Computed values

Q: What does r2SCAN+U give for monoclinic Mn$_{2}$FeSbO$_{6}$ in #14?
A: The largest atom-resolved magnetic moment is 4.20 Bohr magnetons.

Q: What does PBE+U give for orthorhombic ZnMnO$_{2}$ in #33?
A: The largest atom-resolved magnetic moment is 4.06 Bohr magnetons, the μ_0M_s is 0.00 T and the min(E$_{non}$-FM) − E$_{FM}$ is -63 meV per magnetic atom.

Q: What does GGA-PBE give for monoclinic H$_{6}$Si$_{5}$O$_{7}$ in #5?
A: The calculated band gap is 6.49 eV.

Q: What does r2SCAN+U give for tetragonal NaMn$_{4}$O$_{8}$ in #87 (element: Na)?
A: The average binding energy of the Na atoms is 3.00 eV/atom, the V$_{avg}$ for 100% Na extraction is 3.00 V, the volume change upon sodium uptake relative to the sodium-free structure is 2.7 %, the energy of the fully Na-extracted structure relative to competing phases is 8 meV/atom and the largest linear strain after removal of all sodium is 2.6 %.

Q: What does HSE06 give for monoclinic TaSiI$_{3}$Cl$_{5}$ in #6?
A: The calculated band gap is 2.29 eV.

Q: What does GGA-PBE give for orthorhombic Cs$_{2}$PdAs$_{2}$ in #63?
A: The net spin moment is 0.00 μ_B/atom.

Task: estimate the r²SCAN result for GdAg2Cd4 in I4/mmm.
Answer: net spin moment 0.00 μ_B/atom

Q: What does r²SCAN give for orthorhombic Sc$_{2}$MgAlC$_{4}$ in #71?
A: The cell volume per atom is 11.4 A^3/atom.

Task: estimate the r2SCAN+U result for Na3CoF6 in P21/c.
Answer: E$_{f}$ -2.71 eV/atom

Q: What does r2SCAN+rVV10 give for orthorhombic Rb$_{2}$CuVS$_{4}$ in #70?
A: The calculated band gap is 1.12 eV.

Q: What does r²SCAN give for Ni3Sc2S6 in P-31m?
A: The net spin moment is 0.00 μ_B/atom.

Q: What does r²SCAN give for hexagonal BaHg$_{2}$Sn$_{2}$ in #194?
A: The net spin moment is 0.00 μ_B/atom.

Q: What does r²SCAN give for orthorhombic CeCoZn in #62?
A: The E$_{f}$ is -0.29 eV/atom.

Q: What does PBEsol against the same mixture give for KAu3Se2 in P-3m1 (compare: mixture)?
A: The formation energy with respect to competing phases (PBEsol) is 31 meV/atom.

Q: What does r²SCAN give for Li2GeTeO6 in P-31c?
A: The calculated smallest direct gap is 4.13 eV.
Experiment gives Li2GeTeO6 (R3) a band gap of 4.65 eV (powder, diffuse reflectance).

Task: estimate the r2SCAN+rVV10 result for Rb2Cu2TiS4 in P42/mcm.
Answer: cell volume per atom 22.5 A^3/atom
In experiments on Rb2Cu2TiS4 (P42/mcm), the volume is 22.95 Å³/atom (153 K, diffraction).